FeSi-type MnSi, [110] axis strained uniaxially by +1%; GGA-PBE; computed band gap: 0.00 eV [measured: unstrained MnSi (P213): band gap = 0 eV (a metal, no gap)]
ordered In0.25Ga0.75N [Cm], (100) plane strained biaxially by +0.5%; HSE06@PBE; computed lowest direct band-gap energy E_dir: 1.917 eV [measured: In0.25Ga0.75N (alloy, P63mc): band gap = 2.55 eV (film, 105 nm, 295 K, optical transmission)]